Formula  Symmetry  System  expt.  Functional  Remark  Atomic volume [Å^3/atom]
Ti4Ni4GeSi3  Pm  -  -  DFT (PBEsol)  -  13.0
Hf2ZrMoN4  P3m1  +1.6% uniaxial strain along [11-20]  -  PET-OMAD-S (machine-learned potential)  -  11.5
hexagonal pentatitanium trisilicide  P63/mcm  -  volume = 15.57 Å³/atom (diffraction)  PET-MAD-S 1.6 (machine-learned potential)  -  15.4
InPO4  Pnma  +1.2% uniaxial strain along [010]  unstrained InPO4 (Cmcm): volume = 11.75 Å³/atom (diffraction)  PET-OMAD-S (machine-learned potential)  -  12.6
orthorhombic bromine(III) fluoride  Cmc21  -  volume = 16.07 Å³/atom (diffraction)  PBE+D3(BJ)  -  17.0
Ta2Nb3C5  C2/m  -  -  SevenNet-l3i5 (machine-learned potential)  -  11.4
orthorhombic gadolinium scandium oxide  Pnma  uniaxially strained by +0.8% along [010]  unstrained GdScO3 (Pnma): volume = 12.47 Å³/atom (diffraction)  rigid-ion Morse (force field)  -  12.8
trigonal ordered Cd0.5Zn0.5O  P3m1  +3% isotropic strain within the (0001) plane  -  DFT (PBEsol)  -  14.3
thortveitite-type indium digermanate  C2/m  under 1.5 GPa pressure  In2Ge2O7 (C2/m) at ambient pressure: volume = 12.54 Å³/atom (diffraction)  PET-MAD-S 1.6+D3(BJ) (machine-learned potential)  -  12.7
trigonal ordered Cd0.5Hg0.5Te  P3m1  under 2 GPa pressure  -  Stillinger-Weber (force field)  -  32.4
2H-indium monoarsenide  -  -  InAs (F-43m): volume = 27.79 Å³/atom (diffraction)  DFT (PBE)  -  29.6
antifluorite Rb2Se  Fm-3m  at 4 GPa  Rb2Se (Fm-3m) at ambient pressure: volume = 42.97 Å³/atom (diffraction)  PET-OMAD-S (machine-learned potential)  -  35.1
Ta2WSi6  C222  -  -  DFT (PBEsol)  -  14.0
trigonal Ga2NP  P3m1  -  -  PET-OMat-S (machine-learned potential)  -  16.1
rhombohedral InGa3Al2N6  R3  -1.5% isotropic strain within the (0001) plane  -  DFT (PBEsol)  -  11.4
cubic VCoSi  F-43m  -  VCoSi (Pnma): volume = 12.23 Å³/atom (293 K, diffraction)  DFT (PBEsol)  -  12.9
tetragonal ordered Sc0.5Ga0.5N  P-4m2  uniaxially strained by +3% along [100]  -  PET-OMat-S (machine-learned potential)  -  13.4
rock-salt ScN  Fm-3m  -  volume = 10.94 Å³/atom (diffraction)  DFT (PBEsol)  -  11.1
hexagonal TaWMo2C4  P-6m2  uniaxially strained by +1.5% along [1-100]  -  PET-OMat-S (machine-learned potential)  -  12.4
cubic La2FeHfS6  Fm-3m  -  -  DFT-LDA  -  19.2
Li3Ni3AgO8  R-3m  -  -  DFT (PBEsol)  -  9.3
hexagonal Pt3Pd3GeSi2  P-62m  -  -  DFT (PBE)  -  15.1
orthorhombic BaSrPb2O6  Pmma  ordered, space group Pmma, 67% unlike pairs  -  DFT (r2SCAN)  -  15.4
ScGaBiAlO6  R3  -  -  DFT (r2SCAN)  -  10.9
Sr3Nb2TiO9  P-3m1  -0.75% uniaxial strain along [0001]  -  DFT (PBEsol)  -  12.6
tetragonal ordered PtIn1.5Ga0.5  P-4m2  uniaxially strained by +2% along [100]  -  MACE-MPA-0 (machine-learned potential)  -  21.8
Ba2TiSnO6  Fm-3m  -  -  vdW-DF-C09  -  13.5
monoclinic ordered PtS0.5Se1.5  Pm  ordered, space group Pm, 42% unlike pairs  -  rev-vdW-DF2  -  20.0
rhombohedral GaAlO3  R3c  -  -  MACE-MPA-0 (machine-learned potential)  -  9.3
orthorhombic barium metatitanate  C2221  uniaxially strained by +1% along [001]  unstrained BaTiO3 (R3m): volume = 12.85 Å³/atom (diffraction)  rigid-ion Morse (force field)  doubtful  13.4
rhombohedral B6N5P  R3  -2.4% isotropic strain within the (0001) plane  -  GFN1-xTB (tight binding)  -  6.6
trigonal ordered Mg0.125Zn0.875S  P3m1  -  -  DFT-LDA  -  19.4